First-principles data

At the DFT (PBEsol) level, the α-lithium metaborate(010) surface (10.9 Å thick) shows a surface energy of 0.62 J/m².

At the GLLB-SC level, the wurtzite boron nitride(11-20) surface (6.4 Å thick) shows a calculated band gap of 6.34 eV. Measurements on bulk BN (hexagonal, P63/mmc) find a band gap of 5.9 eV.

According to PBE+D3(BJ), a nanosheet of rhombohedral moly disulfide (2L) (remark: doubtful) has a mean electron effective mass of 0.77 electron masses.

According to HSE06@PBE, the Na<sub>2</sub>PdC<sub>2</sub>(11-20) surface in P-3m1 (6.7 Å thick) has a calculated band gap of 1.58 eV. In experiments on bulk Na2PdC2 (P-3m1), the smallest direct gap is 2.09 eV (powder, diffuse reflectance).

At the hybrid DFT (HSE06) level, the Mg<sub>4</sub>SSe<sub>3</sub>(11-20) surface in R3m (6.2 Å thick) shows a calculated smallest direct gap of 3.750 eV.

At the HSEsol level, the TiGe<sub>2</sub>O<sub>6</sub>(001) surface in C2 (11.6 Å thick) shows an ionization potential of 9.62 eV.

At the DFT (PBEsol) level, Na4RuIrO6 in C2 (remark: doubtful: it includes the strain energy of another functional's geometry) shows an energy of mixing from Na2IrO3 and Na2RuO3 in the C2/m structure of -10.87 meV/atom.

At the DFT (PBEsol) level, LiIn<sub>2</sub>Ag in P4/mmm shows a density of states within about 0.4 eV of the Fermi level of 0.327 states/eV per atom and an energy of mixing from LiAg3 and LiIn3 in the Pm-3m structure of -25.96 meV/atom.

At the DFT (PBEsol) level, the Cu<sub>2</sub>NiSn(001) surface in Cmcm (8.6 Å thick) (remark: doubtful: it includes the strain energy of another functional's geometry) shows a surface energy of 1.33 J/m².

At the rev-vdW-DF2 level, a nanosheet of WAsBr in P6<sub>3</sub>mc (1 ML) (remark: doubtful) shows an ionization potential of 6.08 eV.

At the hybrid DFT (HSE06) level, a (110)-cut slab of muriate of potash (KCl) (~8 Å thick, outermost K replaced by Na) shows a calculated band gap of 4.60 eV.

According to PBE+D3(BJ), Mo<sub>3</sub>Se<sub>2</sub>S<sub>4</sub> in P1 (remark: doubtful) has a mean electron effective mass of 1.00 electron masses.

At the DFT (LDA) level, Mo<sub>2</sub>S<sub>3</sub>Se in P-3m1 shows a calculated widest gap near the Fermi level of 0.292 eV and a calculated gap between filled and empty levels of 0.292 eV. When Mo2S3Se (alloy, P63/mmc) is measured, the optical gap is 1.79 eV (1 layer, photoluminescence).

According to DFT (LDA), the (110) surface of manganese aluminum (MnAl) in P4/mmm (7.7 Å thick) has a work function of 4.67 eV.

According to EAM (force field), AgW3 in Fm-3m (remark: doubtful: the cell and its end members may not have kept one structure) has an energy of mixing from W and Ag in the Im-3m structure of 477.8 meV/atom.

At the DFT (PBEsol) level, the neutral point defect V<sub>Si</sub> in low cristobalite (silicon(IV) oxide) (cell size N<sub>atoms</sub> = 24) shows a calculated widest gap near the Fermi level of 3.701 eV and a calculated gap between filled and empty levels of 0.963 eV. Experiment gives undoped SiO2 (amorphous, fused silica) a band gap of 9.0 eV (298 K).